DFT results

Lu in P63/mmc / r²SCAN / calculated band-gap energy: 0.00 eV; vs experiment: band gap = 0 eV (a metal, no gap)
Pt3Zn5 in Cmmm / MACE-MPA-0 (machine-learned potential) / Voigt–Reuss–Hill shear modulus: 37.98 GPa / Hill Young's modulus EH: 104.5 GPa / polycrystalline Poisson's ratio ν (Hill average): 0.376 / longitudinal sound speed in the polycrystalline material: 3.830 km s⁻¹ / vt (polycrystal): 1.709 km s⁻¹ / θD from elastic constants: 235.1 K
K₂PbBi₂ in Ibam, no. 72 / SCAN / density of states within about 0.4 eV of the Fermi energy: 0.532 states/eV per atom
Na₂ThAs₂ in P3̄m1, no. 164, -1.2% biaxial strain in the (11-20) plane / LC-ωPBE / mean atomic volume: 25.3 A^3/atom
MgCd2BeTe4 in Pm / r2SCAN+D4 (remark: without LO-TO splitting) / highest phonon wavenumber at q = 0 (without LO–TO splitting): 422 cm-1
Au₂HgSiTe₄ in I4̄2m, no. 121 / PBEsol+U / Voigt–Reuss–Hill shear modulus: 15.72 GPa / Hill Young's modulus EH: 43.07 GPa / elastic modulus C11: 69.38 GPa / elastic modulus C12: 47.64 GPa / elastic modulus C13: 49.64 GPa / elastic modulus C33: 63.04 GPa
InAl₂P₃ in Immm, no. 71 / LDA / frequency of the lowest Γ-point optical mode (negative values denote imaginary frequencies): 83.78 cm-1
KNaCa₂Cl₂Br₄ in Amm2, no. 38 / r2SCAN+D3(BJ) / direction-averaged hole mass mh (harmonic mean): 1.415 mₑ / maximum phonon frequency at Γ (simulation cell): 246.5 cm-1
ordered Zn₀.₅Cd₀.₅P₂ in Pc, no. 7 / BEEF-vdW / mean atomic volume: 22.2 A^3/atom
CdIn2SiO6 in R3 / PBEsol / static k value: 14.7
Ba₂ScSbO₆ in Fm3̄m, no. 225, +2.25% biaxial strain in the (001) plane / r²SCAN / mean atomic volume: 14.3 A^3/atom
PbSc₂RuO₆ in R3, no. 146, +2% biaxial strain in the (0001) plane / r²SCAN (remark: doubtful: the gap is so narrow that the bands may be crossed or inverted) / calculated band-gap energy: 0.09 eV
Cd₂Hg₃ZnS₆ in Cm, no. 8 / r²SCAN / formation enthalpy: -0.54 eV/atom
Ge3Si3C2 in Pmm2, at 1.5 GPa / PBEsol / density of states within about 0.2 eV of the Fermi energy: 0.075 states/eV per atom
Na2In2TeSe3 in C2, on the lattice of Ag2In2TeSe3 / MACE-MPA-0 (machine-learned potential) / frequency of the lowest Γ-point optical mode (negative values denote imaginary frequencies): 25.15 cm-1
LuSbI₆ in C2, no. 5 / HSE06+D3 / calculated lowest direct band-gap energy E_dir: 3.251 eV
Al₃NAs₂ in I4̄m2, no. 119, at 4 GPa / HSE06 / calculated band-gap energy: 1.09 eV
Zn₆S₅Se in C222, no. 21 / PET-OMat-S+D3(BJ) (machine-learned potential) / mean atomic volume: 20.0 A^3/atom
Mo₇Al in Cmmm, no. 65 / PBEsol / density of states within about 0.2 eV of the Fermi energy: 0.749 states/eV per atom / Voigt–Reuss–Hill shear modulus: 96.29 GPa / Hill Young's modulus EH: 256.5 GPa / polycrystalline Poisson's ratio ν (Hill average): 0.332 / longitudinal sound speed in the polycrystalline material: 6.325 km s⁻¹ / vt (polycrystal): 3.174 km s⁻¹
PbSnSSe in P2/m, -1.6% biaxial strain in the (010) plane / r2SCAN+rVV10+SOC / strain energy: 4.697 meV per atom / mean in-plane stress (negative in compression): -1.827 GPa
WNb₃Si₃Ge in Pm, no. 6 / PBEsol / frequency of the lowest Γ-point optical mode (negative values denote imaginary frequencies): 76.69 cm-1 / electron-phonon mass enhancement parameter λ: 0.487 / 300 K electron mean free path: 5.106 nm
L10 NiPt in P4/mmm / HSEsol (remark: without LO-TO splitting) / highest phonon wavenumber at q = 0 (without LO–TO splitting): 237 cm-1
WTiMo₂S₈ in P6̄m2, no. 187 / GFN1-xTB (tight binding) (remark: doubtful: it relaxed to a cell whose proportions differ from the given one's by over 8%) / mean atomic volume: 17.4 A^3/atom
LaHSe₂ in P2₁/m, no. 11 / SevenNet-0 (machine-learned potential) (remark: without LO-TO splitting) / highest phonon wavenumber at q = 0 (without LO–TO splitting): 2367 cm-1
BaAgGaSn₂ in I4mm, no. 107 / HSE06 / mean atomic volume: 26.7 A^3/atom
ordered ScP₀.₈As₀.₂ in Immm, no. 71 / MS0 / density of states within about 0.4 eV of the Fermi energy: 0.101 states/eV per atom
ordered Ba₀.₂₅Sr₀.₇₅S in P4/mmm, no. 123 / LDA / static k value: 12.7
CsRhSe2 in R3m / PBEsol / frequency of the lowest Γ-point optical mode (negative values denote imaginary frequencies): 64.37 cm-1 / isotropic average of the lattice thermal conductivity tensor at 300 K: 4.533 W/mK / in-plane (⊥ c) lattice thermal conductivity at 300 K: 5.687 W/mK / c-axis phonon thermal conductivity κph at T = 300 K: 2.227 W/mK / average lattice thermal conductivity of the isotopically pure crystal at 300 K: 4.585 W/mK
wurtzite ZnSe in P63mc / rMS-RPBEl / mean atomic volume: 23.5 A^3/atom; vs experiment: volume = 22.39 Å³/atom (diffraction)
ordered Hf₀.₅Zr₁.₅In in P3̄m1, no. 164 / optB88-vdW / density of states within about 0.2 eV of the Fermi energy: 1.097 states/eV per atom
CsSnGaF₆ in P1, no. 1 / CAM-B3LYP (remark: doubtful: this method may have relaxed the cell to another structure than the given one) / frequency of the lowest Γ-point optical mode (negative values denote imaginary frequencies): 20.90 cm-1
Ba₄SiGeTe₄Se₄ in Pm, no. 6 / PBEsol (remark: doubtful) / mean high-frequency relative permittivity: 8.365 / static refractive index n(0) averaged over directions: 2.892